First-principles data

PBEsol gives KTiPCl (R3m, rhombohedral) (-3% strain applied along the [0001] axis) a net spin moment of 0.25 μ_B/atom.
SevenNet-l3i5 (machine-learned potential) gives In2AuSb3 (P-3m1, trigonal) a lowest zone-center optical phonon frequency (negative if imaginary) of 21.15 cm-1.
LDA gives rosiaite-type NiSb2O6 (P-31m, trigonal) a largest atomic spin magnetic moment of 1.572 Bohr magnetons. As measured, NiSb2O6 (P42/mnm) has an ordered moment of 1.6 μB (for Ni, 1.5 K, neutron powder diffraction).
LDA (VWN) gives MnFe7 (Cmmm, orthorhombic) (+1% equibiaxial strain in (010)) a DOS within ~0.2 eV of EF of 1.077 states/eV per atom, a spin polarisation near the Fermi level of 41.79 % and a largest atomic spin magnetic moment of 2.149 Bohr magnetons.
LDA predicts that Ti2N (P-3m1) has a DOS within ~0.2 eV of EF of 1.070 states/eV per atom and a ⟨vF⟩ of 2.119 10⁵ m/s.
PBE gives ZrSiC2 (P63mc) (+1.5% biaxial strain in the (0001) plane) a mh* (harmonic average over directions) of 0.855 mₑ, a total energy per atom referenced to zero strain of 5.560 meV per atom and an average in-plane normal stress (+ tensile, − compressive) of 4.358 GPa.
PBE gives rock-salt ScN a bulk elastic modulus of 199 GPa. Experiment gives it a bulk modulus of 221 GPa (powder, synchrotron XRD in a diamond anvil cell to 53.9 GPa).
PBEsol gives a 2D form of SnSiTe a DOS within ~0.2 eV of EF of 0.419 states/eV per atom.
RPBE predicts that NbRu2Ir (Fm-3m, cubic) has a DOS within ~0.2 eV of EF of 2.121 states/eV per atom and a ⟨vF⟩ of 2.239 10⁵ m/s.
PBE+D2 predicts that a 2D form of MnTiCl6 (ε_biax = -2.4% in plane) has a VBM depth below vacuum of 6.14 eV.
GFN1-xTB (tight binding) gives a 2D form of MoS2 (ε_biax = +1.6% in plane) a computed Eg of 0.99 eV.
r²SCAN gives PbSnTe2 (P4/mmm, tetragonal) (+2.4% strain applied along the [001] axis) a total energy per atom referenced to zero strain of 6.320 meV per atom and a uniaxial normal stress (compression negative) of 2.418 GPa.
LDA predicts that CuIn2SnO6 (P-6m2, hexagonal) has a net spin moment of 0.10 μ_B/atom.
PBEsol gives Sr2CaWO6 (Pmmn, orthorhombic) an effective mass of electrons of 1.23 mₑ.
PBEsol predicts that wolframite-type MgWO4 (P2/c) (remark: without LO-TO splitting) has a maximum zone-center phonon frequency (no LO-TO splitting) of 902 cm-1. As measured, it has a highest zone-centre phonon of 916.8 cm⁻¹ (wolframite, 298 K, highest Raman-active mode, Ag; infrared modes not listed, Raman spectroscopy).
r²SCAN+rVV10 gives Ge2InSbTe5 (P3m1, trigonal) a mean atomic volume of 29.7 Å³ per atom.